cesium magnesium iodide CsMgI₃ [P6₃/mmc], on the lattice of CsMnI3 / DFT (PBE) / hole effective mass mh* harmonically averaged over directions 1.021 m0
hafnium tantalum nitride HfTaN₂ [P-6m2], at 2 GPa / DFT (LDA) / calculated band gap 0.0 eV
trirutile CoSb₂O₆ / DFT (PBE) / E_form -1.0 eV per atom
lanthanum scandium oxide LaScO₃ [P6₃/mmc] / DFT (PBEsol) / density ρ 5.210 g/cc / avg. NN distance rNN 2.122 Å / lattice constant a 3.737 Å / length of lattice vector c 12.22 Å / average nearest-neighbor distance at the 6-coordinate La site 2.393 Å [lab value: LaScO3 (perovskite, Pnma): density = 5.786 g/cm³ (from unit-cell volume)]
cubic SnP / DFT (PBEsol) / DOS near EF (about ±0.2 eV) 0.316 states/eV per atom / average Fermi velocity 14.05 10⁵ m/s / ħω_p (directional average) 8.919 eV / bulk resistivity × MFP, directional mean 8.853 10⁻¹⁶ Ω m²
Pd2Ni2GeSi [P-6], +5.4% shear strain between [0001] and [1-100] / SevenNet-l3i5 (machine-learned potential) / energy relative to the unstrained structure 6.635 meV atom⁻¹ / σ_shear 2.971 GPa
barium osmium gallium oxide Ba₂OsGaO₆ [Fm-3m], on the lattice of Sr2OsGaO6 / HSEsol / magnetic moment 0.3 μB per atom
Sc2Ge2Te5 [P-3m1], at 6 GPa / PBEsol0 / calculated smallest direct gap 1.304 eV
indium gallium oxide InGa₃O₆ [R3] / DFT (PBEsol) / lattice constant a 5.136 Å / length of lattice vector c 13.70 Å / density ρ 6.686 g/cc / avg. NN distance rNN 1.956 Å
GeC₃O₈ [C2], +3% uniaxial strain along [100], other dimensions held / HSEsol / calculated band gap 6.4 eV
tungsten molybdenum sulfide WMo₃S₈ [Pmm2], +0.75% biaxial strain in the (010) plane / r2SCAN+D3(BJ) / me* 0.62 m0
zirconium telluride ZrTe₂, 2D slab / SevenNet-l3i5 (machine-learned potential) / mean in-plane stiffness (2D Young's modulus) 31.87 N/m
chromium molybdenum carbide CrMoC [I-4m2] / DFT (PBE) / average volume per atom 11 Å3/atom
gallium aluminum nitride GaAl₃N₄ [P-43m], at 8 GPa / PBEsol+D3 / calculated smallest direct gap 3.345 eV [lab value: Al0.75Ga0.25N (alloy, wurtzite, P63mc): band gap = 5.25 eV (film, 300 K, deep-UV photoluminescence)]
yttrium scandium gallium nitride YSc₄GaN₆ [Cm], on the lattice of YSc4InN6 / DFT (r2SCAN) / hole effective mass mh* harmonically averaged over directions 0.992 m0
intermetallic Ag₃In₄Bi [Pm] / PET-OMat-S (machine-learned potential) / compression modulus 44 GPa
tungsten molybdenum oxide WMoO₆ [P4/nmm], at 10 GPa / HSE06@PBE / calculated band gap 1.8 eV
LaCuCoGe2 [I-4m2] / DFT (LDA) / magnetic moment 0.2 μB per atom
copper scandium bromide CuScBr₄ [C2/m] / MACE-MPA-0+D3(BJ) (machine-learned potential) / softest optical mode frequency at q = 0 (negative if unstable) -32.90 cm^-1
PbSiCS, 2D slab / WC (remark: doubtful) / electron affinity χ 3.9 eV
SnGeF₈ [C2/m], +2% uniaxial strain along [010], other dimensions held / MACE-MPA-0+D3(BJ) (machine-learned potential) / energy relative to the unstrained structure 3.796 meV atom⁻¹ / axial stress under uniaxial loading (tensile positive) 4.238 GPa
Ta₂PSbS₂ [Cm] / AM05 / average volume per atom 19 Å3/atom
ZrVMn [Imma], +1.5% uniaxial strain along [010], other dimensions held / MACE-MPA-0 (machine-learned potential) / energy relative to the unstrained structure 2.898 meV atom⁻¹ / axial stress under uniaxial loading (tensile positive) 3.959 GPa
calcium cobalt vanadium oxide Ca₂CoVO₆ [P4/mmm] / DFT (PBE) / DOS near EF (about ±0.2 eV) 0.429 states/eV per atom / degree of spin polarisation around EF -65.68 %
barium titanium niobium oxide Ba₂TiNbO₆ [P4/mmm] / SevenNet-l3i5 (machine-learned potential) / softest optical mode frequency at q = 0 (negative if unstable) -85.49 cm^-1
Ti [P6/mmm] / DFT (r2SCAN) / DOS near EF (about ±0.2 eV) 0.800 states/eV per atom / average Fermi velocity 2.236 10⁵ m/s / energy relative to hcp -15.98 meV atom⁻¹
lead iron hafnium oxide PbFe₂HfO₆ [R32] / PET-OMat-S (machine-learned potential) / average volume per atom 12 Å3/atom
intermetallic V₂MoRu [Fm-3m] / LDA (VWN)+SOC (remark: doubtful) / average Fermi velocity 2.866 10⁵ m/s
Ni [Fm-3m], +1.6% uniaxial strain along [001] / MACE-MPA-0 (machine-learned potential) / average volume per atom 11 Å3/atom [lab value: unstrained Ni (Fm-3m): volume = 10.94 Å³/atom (diffraction)]
rocksalt YN / DFT (PBEsol) / longitudinal sound velocity vl (polycrystalline) 7.575 km s⁻¹ / polycrystalline shear wave velocity 4.643 km s⁻¹ / Debye temperature derived from elastic moduli 628.3 K
GeSiO₄ [P2₁], +1.5% biaxial strain in the (001) plane, other dimensions held / PET-OMat-S+D3(BJ) (machine-learned potential) / energy relative to the unstrained structure 1.165 meV atom⁻¹ / ⟨σ∥⟩ (tension positive) 0.863 GPa
zincblende BP / PBE0 / calculated smallest direct gap 5.048 eV [lab value: BP (F-43m): smallest direct gap = 4.25 eV (film, photo- and electroreflectance)]